First-principles data

Task: estimate the GGA-PBEsol result for BiSb (Fm-3m).
Answer: ΔEf 0.0 eV per atom

Task: estimate the PET-OMat-S (machine-learned potential) result for Cd4S3Se (Amm2) (+1.5% uniaxial strain along [010]).
Answer: mean atomic volume 27 Å^3/atom

Task: estimate the GGA-PBEsol result for ordered ZnGe0.5Si0.5N2 (Pc) (+3% biaxial strain in the (010) plane).
Answer: mean atomic volume 11 Å^3/atom

Task: estimate the GGA-PBEsol result for ordered HgZnSbBr0.5Cl0.5 (P3m1).
Answer: ΔEf -0.2 eV per atom

Q: What does GGA-PBEsol give for Ti6CN5 (P2/m) (-3% uniaxial strain along [010])?
A: The mean atomic volume is 9 Å^3/atom.

Q: What does SevenNet-l3i5 (machine-learned potential) give for Mg5ZnO6 (C2/m) (+1.5% biaxial strain in the (010) plane)?
A: The mean atomic volume is 10 Å^3/atom.

Q: What does GGA-PBEsol give for 4H-GeC (P63mc) (+1% biaxial strain in the (0001) plane) (remark: without LO-TO splitting)?
A: The maximum zone-center phonon frequency (no LO-TO splitting) is 763 cm-1.

Q: What does LDA give for CoNi2Si6 (Immm) (+2% uniaxial strain along [010], other dimensions held)?
A: The D(E) averaged from about 0.2 eV below to about 0.2 eV above EF is 0.163 states/eV per atom.

When unstrained BaB6 (Pm-3m) is measured, the volume is 11.11 Å³/atom (diffraction).
Task: estimate the GGA-PBEsol result for BaB6 (Pm-3m) (+1.5% biaxial strain in the (111) plane).
Answer: mean atomic volume 11 Å^3/atom

Experiment gives unstrained CuWO4 (P-1) a volume of 11.02 Å³/atom (diffraction).
Task: estimate the MACE-MPA-0 (machine-learned potential) result for CuWO4 (P-1) (-0.5% uniaxial strain along [010]).
Answer: mean atomic volume 12 Å^3/atom

Experiment gives ZrO2 (Fm-3m) a volume of 11.34 Å³/atom (diffraction).
Q: What does LDA give for cubic ZrO2 (Fm-3m)?
A: The mean atomic volume is 11 Å^3/atom.

Experimentally, Sb2Se3 (Pnma) has a band gap of 1.2 eV (300 K).
Task: estimate the r2SCAN+rVV10 result for Sb2Se3 (Pnma) (remark: doubtful: the k-points may have missed a band edge, or a crossing of bands).
Answer: computed energy band gap 1.0 eV

As measured, unstrained NiAl (Pm-3m) has a volume of 11.96 Å³/atom (diffraction).
Task: estimate the MACE-MPA-0 (machine-learned potential) result for B2 NiAl (+0.5% biaxial strain in the (001) plane).
Answer: mean atomic volume 12 Å^3/atom

Q: What does GGA-PBE give for CoPdFe (I4mm)?
A: The mean atomic volume is 13 Å^3/atom.

Task: estimate the MACE-MPA-0 (machine-learned potential) result for AuAlO2 (P4/mmm) (remark: doubtful: it includes the strain energy of another functional's geometry).
Answer: ΔEf -1.2 eV per atom

Q: What does PBEsol+D3(BJ)-ATM give for ordered InGa0.5Al0.5S3 (P-6m2)?
A: The C13 is 51.68 GPa, the C33 is 162.9 GPa, the C44 is 41.82 GPa, the Hill-averaged Poisson ratio is 0.346, the vL (polycrystal) is 5.489 km s⁻¹ and the transverse acoustic velocity vT in polycrystalline form is 2.663 km s⁻¹.